Simulation summary

| crystal | symmetry | case | measured | method | remark | result |
|---|---|---|---|---|---|---|
| Bi₄O₄TeS | P4/mmm | 1:1 superlattice | - | DFT-PBEsol | - | D(E) averaged from about 0.4 eV below to about 0.4 eV above EF 0.053 states/eV per atom |
| MgLaScO4 | I4mm | 1 + 1 superlattice | - | MACE-MPA-0 (machine-learned potential) | - | cell volume per atom 12.6 A^3/atom |
| HfCeO₄ | P4/nmm | 2:2 superlattice | - | DFT-PBEsol | - | cell volume per atom 11.9 A^3/atom |
| rocksalt CaSe | - | - | - | DFT (LDA) | - | electron effective mass 0.37 m0 |
| ZrS2 | - | sheet, two layers, parallel, S over S | - | HSEsol | - | IP 6.96 eV |
| NiCoFe₂B₄ | Pmm2 | 1:1 superlattice | - | WC | - | maximum local spin moment 0.731 Bohr magnetons |
| GaInAlP₂As | Pmm2 | 1:1 superlattice | - | DFT-PBE | - | calculated band gap 1.05 eV |
| AlGa₃As₄ | Amm2 | - | - | DFT-r2SCAN | - | crystallographic density Dx 4.883 g cm⁻³; nearest-neighbor distance averaged over all atoms 2.453 angstrom; lattice parameter along the a axis 4.011 angstrom; b lattice parameter 8.025 angstrom; c 11.32 angstrom; mean separation ⟨d⟩ between arsenic and its 4 closest neighbors 2.455 angstrom |
| GeSe2 | - | sheet, two layers, parallel, Se over Se | - | DFT-PBE | - | workfunction 5.51 eV |
| TaYO₄ | I-4m2 | - | TaYO4 (M' monoclinic, P2/c): formation enthalpy = -2067 kJ/mol (powder, 298 K, oxide melt solution calorimetry with literature oxide enthalpies) | DFT-PBE | - | ΔHf -3.23 eV atom⁻¹ |
| zinc-blende SiGe | F-43m | - | - | DFT-PBE | - | cell volume per atom 21.9 A^3/atom |
| Zr₂N | P4₂/mnm | - | - | DFT (LDA) | - | D(E) averaged from about 0.4 eV below to about 0.4 eV above EF 0.519 states/eV per atom |
| PdCo | P-3m1 | 2:2 superlattice | PdCo (phase not stated): ordered moment = 2 μB (for Co, neutron diffraction) | DFT-PBEsol | - | D(E) averaged from about 0.4 eV below to about 0.4 eV above EF 0.938 states/eV per atom; DOS spin polarization near EF -52.97 %; maximum local spin moment 1.821 Bohr magnetons; intraband plasma frequency ωp (isotropic average) 6.166 eV; unscreened plasma energy in the basal plane 6.645 eV; unscreened plasma frequency along c 5.074 eV |
| SnSSe | - | two-dimensional crystal, two monolayers stacked with a 180° twist, selenium above tin | - | HSEsol | doubtful | IP 6.91 eV |
| Mn3Fe3SnGe | P-6m2 | 1 + 1 superlattice | - | MACE-MPA-0 (machine-learned potential) | - | ΔHf 0.04 eV atom⁻¹ |
| CrV | P4/nmm | 2:2 superlattice | - | PET-MAD-S 1.6 (machine-learned potential) | - | cell volume per atom 12.4 A^3/atom |
| HfTiN2 | C2/m | - | - | WC | - | ΔHf -2.13 eV atom⁻¹ |
| Zr2NiPtGe2 | P-4m2 | 1 + 1 superlattice | - | DFT-PBE | - | hole effective mass mh* harmonically averaged over directions 0.495 m0 |
| ScTaRuFe | P4mm | - | - | DFT-PBEsol | - | lattice parameter along the a axis 3.089 angstrom; c 6.242 angstrom; crystallographic density Dx 10.67 g cm⁻³; nearest-neighbor distance averaged over all atoms 2.648 angstrom; mean separation ⟨d⟩ between tantalum and its 8 closest neighbors 2.635 angstrom |
| CeLaCl₆ | P-6 | - | - | MACE-MPA-0 (machine-learned potential) | - | ΔHf -2.48 eV atom⁻¹ |
| CdMgO₂ | P-4m2 | - | - | DFT-PBEsol | - | cell volume per atom 13.9 A^3/atom |
| Tl₂O | - | two-dimensional crystal | - | DFT-PBEsol | - | IP 4.87 eV |
| NiFeB₂ | Amm2 | - | - | DFT-PBE | doubtful: it includes the strain energy of another functional's geometry | ΔHf -0.34 eV atom⁻¹ |
| W₂Ta₂Se₇S | Pm | 2:2 superlattice | - | DFT (LDA) | doubtful: it includes the strain energy of another functional's geometry | ΔHf -0.72 eV atom⁻¹ |
| Al₂AsP | P3m1 | 3:3 superlattice | - | SevenNet-0 (machine-learned potential) | - | cell volume per atom 22.1 A^3/atom |
| CdSnCs₂I₆ | P4/m | - | - | DFT (LDA) | - | hole effective mass mh* harmonically averaged over directions 0.319 m0 |
| Cu₂AgNi | P4/mmm | - | - | DFT-PBEsol | doubtful | D(E) averaged from about 0.4 eV below to about 0.4 eV above EF 0.580 states/eV per atom |
| CoWTa₂ | Fm-3m | - | - | DFT-PBEsol | - | D(E) averaged from about 0.4 eV below to about 0.4 eV above EF 0.709 states/eV per atom; DOS spin polarization near EF 20.41 %; maximum local spin moment 1.035 Bohr magnetons |
| NiCoPt₂Fe₂Mn₂ | Pc | 2:2 superlattice | - | DFT-PBEsol | - | DOS spin polarization near EF 0.91 %; maximum local spin moment 2.828 Bohr magnetons |
| BiAsSe2Te | - | sheet | - | DFT-r2SCAN | doubtful: it includes the strain energy of another functional's geometry | ΔHf -0.20 eV atom⁻¹ |
| Mg₃O₂S | P-3m1 | - | - | SevenNet-l3i5 (machine-learned potential) | - | GH 55.76 GPa; E_VRH 145.1 GPa; single-crystal elastic constant C11 208.4 GPa; single-crystal elastic constant C12 106.7 GPa; single-crystal elastic constant C13 61.28 GPa; single-crystal elastic constant C33 218.6 GPa |
| Sn₂Si₃Ge₃ | P2₁ | 2:2 superlattice | - | SevenNet-l3i5 (machine-learned potential) | - | ΔHf 0.07 eV atom⁻¹ |